Computed values

According to mBEEF, hexagonal Co7Cu3 in P-6m2, hexagonal (remark: doubtful: it includes the strain energy of another functional's geometry) has a formation energy from the elements of 0.1 eV/atom.

Experiment gives VPt (P4/mmm) a volume of 14.08 Å³/atom (diffraction). At the PET-OMAD-S (machine-learned potential) level, VPt in P4/mmm shows a cell volume per atom of 14 A^3/atom.

According to TM, the (100) surface of ScMnPt2 in I4/mmm (8.2 Å film) has a work function Φ of 4.2 eV.

At the DFT-HSE06 level, a neutral nitrogen vacancy defect (Vac_N) in hexagonal Hf4ZnInN2 in P-6m2, hexagonal (32-atom cell, chemical potentials of the pure elements) (remark: doubtful: it includes the strain energy of another functional's geometry) shows a defect formation energy of 4.5 eV.

At the SevenNet-l3i5 (machine-learned potential) level, trigonal La2Pd6Al(10-10) surface in P-3m1, trigonal (t_film = 9.9 Å) shows an E_surf of 0.9 J/m².

According to WC, tetragonal Ga4AlSb5(100) surface in I-4, tetragonal (t_film = 9.7 Å) has a valence band maximum below the vacuum level of 4.7 eV.

According to SG4, a two-dimensional (2D) nanosheet of triclinic BaV2F12 in P1, triclinic (1 ML) has a calculated band gap of 3.1 eV.

At the mBEEF level, a sheet of HfSe3 in P21/m (2 layers) shows a valence band maximum below the vacuum level of 5.8 eV.

According to SevenNet-0 (machine-learned potential), a titanium substitutional on molybdenum (Ti_Mo) in Chevrel-phase Mo3Se4 (substitution level 1/12) has a substitution energy E_sub of -1.4 eV.

According to DFT-r2SCAN, a neutral gold vacancy defect (Vac_Au) in monoclinic CaAuZn3 in C2/c, monoclinic (30 atoms per supercell) has an electronic density of states near the Fermi level (within about 0.4 eV) of 0.429 states/eV per atom.

At the LAK level, a (010) slab of monoclinic zirconium titanate (ZrTiO4) in P2/c, monoclinic (t_film = 5.1 Å) shows a conduction band minimum below the vacuum level of 4.2 eV.

At the DFT (LDA) level, cubic Fe4Co8InGa3 in Pm-3m, cubic shows an electronic density of states near the Fermi level (within about 0.4 eV) of 0.795 states/eV per atom, a spin polarisation of the electronic states near the Fermi level of -40.18 % and a highest spin magnetic moment among all atomic sites of 2.709 μ_B.

According to PET-OMat-S (machine-learned potential), orthorhombic lithium tetraselenophosphate (Li3PSe4) in Pmn21, orthorhombic has a Hill shear modulus of 10.79 GPa, a modulus of elasticity (Hill average) of 28.35 GPa, a νH of 0.314, a polycrystalline P-wave velocity of 3.510 km s⁻¹, a polycrystalline transverse sound velocity of 1.829 km s⁻¹ and a Debye temperature ΘD from the average sound velocity of 212.2 K.

At the PBEsol+DMFT level, a chromium substitutional on antimony (Cr_Sb) (3-fold site) in monoclinic Sb2AsS2 in C2/m, monoclinic (substitution level 1/12) shows a largest persistent d-electron local moment in the paramagnet of 3.435 μ_B and a largest instantaneous d-shell magnetic moment of 3.624 μ_B.

At the DFT-r2SCAN level, tetragonal LaIr2SnSb(100) surface in P4/nmm, tetragonal (t_film = 8.8 Å) shows an electronic density of states near the Fermi level (within about 0.2 eV) of 0.601 states/eV per atom.

According to WC, monoclinic BaAuBiSe3 in P21/m, monoclinic (remark: doubtful: it includes the strain energy of another functional's geometry) has a formation energy from the elements of -0.9 eV/atom.